DFT results

Within PBE+D3(BJ), MgBr₂ (magnesium dibromide) (P3̄m1) (lattice fixed to that of MgCl₂) is found to have a mean nearest-neighbour distance of 2.590 Å and a ⟨d⟩ from the Br site to its 3 NNs of 2.590 Å.

Within r2SCAN+rVV10, HfGeN₂ (P4/mmm) is found to have a heat of formation of -0.70 eV atom⁻¹.

Within PET-MAD-S 1.6 (machine-learned potential), Zn₂HgCdS₄ (P3m1) is found to have a cell volume per atom of 22.5 Å³ per atom.

Within HSE06@PBE, HfZrO₄ (hafnium zirconate) (P4̄m2) (+1.5% equibiaxial strain in (001)) is found to have a calculated lowest direct band-gap energy E_dir of 6.102 eV.

Within PBE, Al₉CuAgIr (P4mm) (+0.75% equibiaxial strain in (001)) is found to have a cell volume per atom of 15.7 Å³ per atom.

A two-dimensional (2D) nanosheet of Ti₂Se₃S was studied in PBE+rVV10L, where its calculated lowest direct band-gap energy E_dir equals 0.486 eV.

Within PBEsol, AlGaP₂ (R3m) (-3.6% biaxial strain in (0001), no Poisson relaxation) (remark: without LO-TO splitting) is found to have a maximum zone-center phonon frequency (no LO-TO splitting) of 485 1/cm.

Rb4ZrSe4 (P-43m) was studied in MACE-MPA-0 (machine-learned potential), where its heat of formation equals -1.24 eV atom⁻¹.

LiCsClBr (R3m) (P = 1 GPa) was studied in WC (remark: doubtful), where its hole eff. mass (directional harmonic avg.) equals 1.216 mₑ.

In experiments on unstrained BaPt5 (CaCu5 type, P6/mmm), a = 5.505, c = 4.337 Å (X-ray powder diffraction) and the density is 16.21 g/cm³ (X-ray density, X-ray powder diffraction). Within r²SCAN, BaPt5 (P6/mmm) (-0.5% biaxial strain in the (0001) plane) is found to have a unit-cell parameter a of 5.555 Å, a cell length c of 4.331 Å, a ρ of 15.96 g cm⁻³, a mean nearest-neighbour distance of 2.780 Å, a smallest first-neighbour distance of platinum of 2.695 Å and a longest Pt–X distance (X = first-shell neighbor) of 2.778 Å.

Within PBE+D4, AlGa₄As₄Sb (Imm2) (-3.6% [001] uniaxial strain) is found to have a calculated lowest direct band-gap energy E_dir of 0.377 eV.

InAgPdRe (F4̄3m) (lattice fixed to that of MnPdAgIn) was studied in r²SCAN, where its DOS(E_F) equals 0.337 states/eV per atom, its mean Fermi velocity ⟨v_F⟩ equals 6.698 10⁵ m/s, its spin polarization around the Fermi energy equals 27.56 % and its maximum spin magnetic moment on a single atom equals 2.084 Bohr magnetons.

Within WC, YFe5 (P6/mmm) is found to have a mean density of states in a window of roughly ±0.2 eV centred on E_F of 0.903 states/eV per atom, a spin polarization around the Fermi energy of 4.49 % and a maximum spin magnetic moment on a single atom of 1.981 Bohr magnetons.

HfSeN2S (I-4m2) was studied in r²SCAN, where its calculated energy band gap equals 0.00 eV.

Co₂Mn₃O₅ (R3̄m) was studied in PBE, where its heat of formation equals -0.97 eV atom⁻¹.

MnNa₂O₃ (C2/m) was studied in PBEsol (remark: not the ground state), where its heat of formation equals -1.76 eV atom⁻¹.

Within PBEsol+D3(BJ), Hg₆S₄SeTe (P3m1) (remark: doubtful: it includes the strain energy of another functional's geometry) is found to have a heat of formation of -0.19 eV atom⁻¹.

Ba4MnNiO6 (Cc) was studied in PBE+U, where its maximum spin magnetic moment on a single atom equals 4.440 Bohr magnetons.

Within PET-OMAD-S (machine-learned potential), Pb₄SSeTe₂ (C2/m) is found to have a G_H of 25.31 GPa, an E_Hill of 64.31 GPa, a ν (Hill average) of 0.270, a longitudinal wave velocity of the polycrystalline aggregate of 3.125 km/s, a transverse sound velocity v_t of the polycrystalline aggregate of 1.753 km/s and a Debye temperature from elastic constants of 186.7 K.

NbHf₃O₈ (P4̄m2) (P = 6 GPa) was studied in PET-OMat-S (machine-learned potential), where its cell volume per atom equals 10.8 Å³ per atom.

Within mBJ, AlFe₂BiO₆ (R3) (strained +3.6% in shear between [11̄00] and [0001]) is found to have a calculated lowest direct band-gap energy E_dir of 1.856 eV.

Within PBEsol, ScTaO4 (Pnc2) (-1.6% uniaxial strain along [001]) is found to have a unit-cell parameter a of 5.127 Å, a lattice parameter b of 4.814 Å, a cell length c of 5.575 Å, a ρ of 6.998 g cm⁻³, a mean nearest-neighbour distance of 1.949 Å and a smallest first-neighbour distance of oxygen of 1.915 Å.

Measurements on Li3Sb (P63/mmc) find a volume of 19.88 Å³/atom (diffraction). Within r²SCAN, alpha-trilithium antimonide is found to have a cell volume per atom of 19.7 Å³ per atom.

MgCdCl₄ (I4̄) was studied in MACE-MPA-0 (machine-learned potential) (remark: doubtful: it relaxed to a cell whose proportions differ from the given one's by over 8%; without LO-TO splitting), where its maximum zone-center phonon frequency (no LO-TO splitting) equals 312 1/cm.

Ge₅As₃ (P4/mmm) (P4/mmm ordering, 42% unlike pairs) was studied in PBE, where its cell volume per atom equals 20.1 Å³ per atom.

Within PBEsol, In₄GaP₄As (R3m) (remark: without LO-TO splitting) is found to have a maximum zone-center phonon frequency (no LO-TO splitting) of 352 1/cm.

LaMg₄NaSb₄ (P2/m) was studied in PBEsol, where its ⟨d⟩ from the Sb site to its 7 NNs equals 3.042 Å.

Within PBE, a two-dimensional (2D) nanosheet of TiSeTe (remark: doubtful) is found to have a WF of 4.85 eV.

LiBiSe3 (R-3c) was studied in PBEsol, where its cell volume per atom equals 24.1 Å³ per atom.

Al₃Mg₅ (C2) was studied in PET-OMat-S (machine-learned potential), where its cell volume per atom equals 20.3 Å³ per atom.

A two-dimensional (2D) nanosheet of ZrMo₂O₈ (zirconium(IV) molybdate) (uniaxial strain ε_yy = +0.8%, y in-plane and ⊥ shortest lattice vector) was studied in PBEsol (remark: doubtful), where its hole eff. mass (directional harmonic avg.) equals 5.821 mₑ.

CdLa₄OS₆ (P6₃mc) was studied in PBE, where its heat of formation equals -2.12 eV atom⁻¹.